DFT results

We ran optB88-vdW on ZrP2 (P6/mmm) and found that its volume per atom is 17 Å^3/atom. When ZrP2 (Pnma) is measured, the volume is 16.69 Å³/atom (diffraction).
We ran PBEsol+D3 on Cd2SSe (P3m1) and found that its volume per atom is 26 Å^3/atom.
When Si2CGe (Pm) is calculated with PET-MAD-S 1.6 (machine-learned potential), the volume per atom is 15 Å^3/atom.
When Cd2Zn3S4Se (R3m) is calculated with PET-OMAD-S (machine-learned potential), the volume per atom is 22 Å^3/atom.
When TaN (P63/mmc) is calculated with LAK, the volume per atom is 11 Å^3/atom. In experiments on it, the volume is 9.89 Å³/atom (diffraction).
When NbW2Mo2Si10 (Fmmm) (+0.8% biaxial strain in the (100) plane) is calculated with PET-OMAD-S (machine-learned potential), the volume per atom is 14 Å^3/atom.
We ran MACE-MPA-0 (machine-learned potential) on Ti2N2O (Cmc21) and found that its volume per atom is 17 Å^3/atom.
We ran CHGNet 0.3.0 (machine-learned potential) on cubic MoC (Fm-3m) and found that its volume per atom is 10 Å^3/atom.
When Al2Ge4O11 (P-1) (+1% uniaxial strain along [010]) is calculated with r2SCAN+D3(BJ), the volume per atom is 14 Å^3/atom.
We ran PET-OMat-S (machine-learned potential) on CuNiAuZn (F-43m) and found that its volume per atom is 14 Å^3/atom.
When Ga4As3P (P-43m) is calculated with GFN1-xTB (tight binding), the volume per atom is 24 Å^3/atom.
We ran DFT (PBEsol) on AuCu3-type ScIn3 (Pm-3m) (-3.6% uniaxial strain along [111]) and found that its volume per atom is 22 Å^3/atom. When unstrained ScIn3 (Pm-3m) is measured, the volume is 22.18 Å³/atom (diffraction).
We ran Stillinger-Weber (force field) on Cd3Se2Te (P3m1) and found that its volume per atom is 30 Å^3/atom.
When Li3Ag2 (P4/mmm) is calculated with DFT (PBE), the volume per atom is 16 Å^3/atom.
We ran r2SCAN+D3(BJ) on WMoS4 (P-3m1) and found that its volume per atom is 18 Å^3/atom.
When MoSnO4 (Cmmm) is calculated with DFT (PBE), the volume per atom is 12 Å^3/atom.